Simulation summary

We ran DFT (r2SCAN) on tetragonal YNbO4 [I41/a] and found that its calculated E_g is 4.36 eV. Measurements on YNbO4 (monoclinic fergusonite, C2/c) find a band gap of 4.55 eV (powder, UV-vis diffuse reflectance). We ran anisotropic Eliashberg theory in PBEsol on Nb2 O6 Rb3 [I4/mmm] and found that its superconducting transition temperature from anisotropic Eliashberg theory is 0.3 K. When As1 Lu1 Ni1 [P-62m] is calculated with DFT (r2SCAN), the ΔH_f is -0.99 eV atom⁻¹. When AgBiS2 [R-3m] is calculated with r²SCAN+rVV10, the m_h* along the heaviest direction is 0.36 m_e, the VB1–VB2 splitting at the VBM is 0.70 eV, the closest approach in energy of the next band to the lowest conduction band in the vicinity of the CBM is 1.41 eV, the minimum splitting between the top two valence bands near the VBM is 0.62 eV and the highest conduction- or valence-band effective mass m* in any direction is 2.63 m_e. When Be1 Ga2 O4 [I-42d] is calculated with hybrid DFT (HSE06), the calculated minimum direct band gap is 4.76 eV. We ran r²SCAN+rVV10 on F6 Hf1 Mg1 [R-3] and found that its atomic volume is 13.5 Å³ per atom. We ran DFT (r2SCAN) on Ag5 Br1 Te2 [Pnma] and found that its modulus of rigidity is 10.1 GPa and its Young modulus is 28.1 GPa. When Ca1 S4 Sb2 [R-3m] is calculated with DFT (r2SCAN), the D_calc is 3.91 g/cc, the E_hull (compound itself excluded from the hull) is 93 meV/atom and the cohesive energy of the solid is 3.55 eV atom⁻¹. We ran DFT (r2SCAN) on Sc2MgRu [P4/mmm] and found that its ΔH_f is -0.42 eV atom⁻¹. When F10 Lu2 Zr1 [C2/m] is calculated with DFT (r2SCAN), the atomic volume is 17.5 Å³ per atom. We ran DFT (r2SCAN) on Na2LiScH6 [R3] and found that its ΔH_f is -0.33 eV atom⁻¹. We ran DFT (r2SCAN) on Te7 Y1 [Pm-3m] and found that its ΔH_f is -0.29 eV atom⁻¹. We ran r²SCAN+rVV10 on Ba2 Cu2 S5 Zr1 [C2/m] and found that its static dielectric constant is 24.0. We ran DFT (r2SCAN) on I6 Na1 Sc1 Tl2 [Fm-3m] and found that its ΔH_f is -1.09 eV atom⁻¹. We ran DFT (PBEsol) on Ge1 O8 Zr3 [I-42m] and found that its magnetic moment is 0.00 μB per atom. When Mo3C2 [Immm] is calculated with r²SCAN+rVV10, the D_calc is 8.96 g/cc, the E_hull (compound itself excluded from the hull) is 103 meV/atom, the cohesive energy of the solid is 6.74 eV atom⁻¹ and the DOS at E_F is 0.58 per eV per atom. We ran DFT (PBEsol) on SrZn2 [Imma] and found that its ρ_el-ph (T = 300 K, lowest-resistivity direction) is 36.03 micro-ohm cm, its maximum-to-minimum directional resistivity ratio is 1.26, its Ziman resistivity ρ_e-ph at T = 77 K is 8.32 micro-ohm cm, its phonon-limited TCR at 300 K is 0.34 % per K, its Drude relaxation time at 300 K is 8.5 fs and its ħω_p (PBEsol) is 3.76 eV. When Al4 Ba1 [I4/mmm] is calculated with DFT (r2SCAN), the solar absorption efficiency of a flat surface is 40 %, the −ε_1/ε_2 at 555 nm is 0.00, the reflectance at 555 nm is 60 %, the visible light transmittance of a film 10 nm thick is 13 % and the polarization-dependent reflectance difference (555 nm) is 2 points. We ran r²SCAN, for one domain at 0 K on Ba2 Nb3 O12 V1 [P1] and found that its magnitude of d_33 along [001] is 1.1 pC/N. When Mg2 N3 Ta1 [C2/m] is calculated with DFT (r2SCAN), the calculated Kane parameter E_p for the transition across the lowest direct bandgap is 0.00 eV. We ran a learned potential, quasi-harmonic to first order, on a structure that the potential relaxed and DFT didn't on Mo1 P1 Zr1 [P-62m] and found that its average linear thermal expansion coefficient at 300 K (machine-learning potential) is 6.6 ×10⁻⁶ K⁻¹, its MLIP-predicted mean CLTE, 300 K to 1000 K is 7.2 ×10⁻⁶ K⁻¹, its average Grüneisen parameter at 300 K from a machine-learning potential is 1.77, its thermal pressure coefficient αK_T at 300 K (MLIP) is 4.11 MPa/K, its linear thermal expansion coefficient along the a axis at 300 K from a machine-learning potential is 5.3 ×10⁻⁶ K⁻¹ and its α_b (300 K, MLIP) is 5.3 ×10⁻⁶ K⁻¹. We ran DFT (r2SCAN) on YCoO3 [Pnma] (temperature: 300) and found that its maximum directional lattice thermal conductivity at 300 K from the Boltzmann transport equation with r2SCAN is 10.38 W/m·K, its directionally averaged lattice thermal conductivity κ_l at 300 K for a monoisotopic composition (Peierls–Boltzmann equation, r2SCAN) is 10.36 W/m·K, its four-phonon contribution to the total scattering rate of heat-carrying phonons at 300 K (BTE, r2SCAN) is 4 % and its phonon mean free path at 50% cumulative lattice thermal conductivity at 300 K (BTE, r2SCAN) is 53.7 nm. When defect chalcopyrite HgIn2Se4 is calculated with HSE06 with spin-orbit coupling, the VBM Rashba splitting coefficient calculated with HSE06 is 0.01 eV Å, the HSE06 overall share of conduction-band-edge spins along a single axis is 50 %, the direct–fundamental bandgap difference ΔE_g in HSE06 with SOC is 0.00 eV and the valley splitting Δ_v of the valence band edge at the HSE06 level is 0.000 meV. We ran DFT (PBE) on I1 Pd1 Ti6 [Pm-3] and found that its magnetic moment is 0.00 μB per atom.